{"compound": "trigonal Sn2TaS3Se3", "space_group": "P3m1, no. 156", "system": "0.5 GPa", "method": "DFT-r2SCAN", "N(E) within ~0.2 eV of EF [states/eV per atom]": 0.230}
{"compound": "TiTa3Se8", "system": "sheet", "method": "DFT-PBEsol", "WF [eV]": 4.9}
{"compound": "L10 AuCu", "space_group": "P4/mmm", "system": "+0.5% biaxial strain in the (001) plane", "experiment": "unstrained AuCu (P4/mmm): volume 14.39 Å³/atom (diffraction)", "method": "PET-OMat-S (machine-learned potential)", "remark": "doubtful: it relaxed to a cell whose proportions differ from the given one's by over 8%", "volume per atom [Å3/atom]": 15}
{"compound": "monoclinic SnZnCu2SSe3", "space_group": "Cm, no. 8", "system": "(001) in-plane biaxial strain of +3%", "experiment": "Cu2ZnSn(S0.25Se0.75)4 (alloy, kesterite, I-4): optical gap 1.1 eV (film, solar cell absorber, S/(S+Se) ratio by EDS, external quantum efficiency)", "method": "DFT-r2SCAN", "remark": "doubtful: the gap is so narrow that the bands may be crossed or inverted", "theoretical Eg (direct) [eV]": 0.059}
{"compound": "TiWAl2Co2", "space_group": "Pm", "method": "WC", "remark": "doubtful: it includes the strain energy of another functional's geometry", "ΔHf [eV per atom]": -0.3}
{"compound": "rhombohedral TaAlK4Cl12", "space_group": "R-3m, no. 166", "method": "AM05", "remark": "doubtful", "me* [mₑ]": 1.62}
{"compound": "orthorhombic MnCoCsF6", "space_group": "Imma, no. 74", "method": "PBE+U", "magnetic moment [μB/atom]": 0.8}
{"compound": "orthorhombic ordered Ga0.75Al0.25Sb0.75As0.25", "space_group": "Amm2, no. 38", "method": "MACE-MPA-0 (machine-learned potential)", "GH [GPa]": 26.55, "Young's modulus (Voigt–Reuss–Hill average) [GPa]": 67.88}
{"compound": "tetragonal GaNi2EuSi", "space_group": "I4mm, no. 107", "method": "PET-OMat-S (machine-learned potential)", "volume per atom [Å3/atom]": 17}
{"compound": "tetragonal NiCoHfSi2", "space_group": "I-4m2, no. 119", "system": "(001) in-plane biaxial strain of -2.4%", "method": "DFT-r2SCAN", "volume per atom [Å3/atom]": 13}
{"compound": "monoclinic SrC2N2O2", "space_group": "C2/c, no. 15", "method": "HSE06@PBE", "theoretical Eg (direct) [eV]": 7.106}
{"compound": "tetragonal NbBiSr2O6", "space_group": "P4/mmm, no. 123", "method": "SevenNet-l3i5 (machine-learned potential)", "volume per atom [Å3/atom]": 16}
{"compound": "rock-salt InSb", "space_group": "Fm-3m", "method": "RPBE", "N(E) within ~0.2 eV of EF [states/eV per atom]": 0.691, "mean Fermi velocity ⟨vF⟩ [10⁵ m/s]": 9.376}
{"compound": "trigonal ordered MoSe0.5Te1.5", "space_group": "P3m1, no. 156", "system": "under uniaxial strain of +2% in the [11-20] direction", "method": "DFT (LDA)", "energy relative to the unstrained structure [meV atom⁻¹]": 3.844, "stress along the uniaxial loading direction (positive for tension) [GPa]": 2.536}
{"compound": "orthorhombic ordered Ga0.8In0.2N", "space_group": "Immm, no. 71", "experiment": "Ga0.8In0.2N (alloy, P63mc): band gap 2.66 eV (film, 45 nm, band-edge photoluminescence peak)", "method": "DFT (LDA)", "remark": "doubtful: the gap is so narrow that the bands may be crossed or inverted", "theoretical bandgap [eV]": 0.1}
{"compound": "Al4SiO8", "space_group": "C2/m", "system": "at 1.5 GPa", "method": "rev-vdW-DF2", "directional harmonic mean hole mass ⟨1/mh*⟩⁻¹ [mₑ]": 6.196}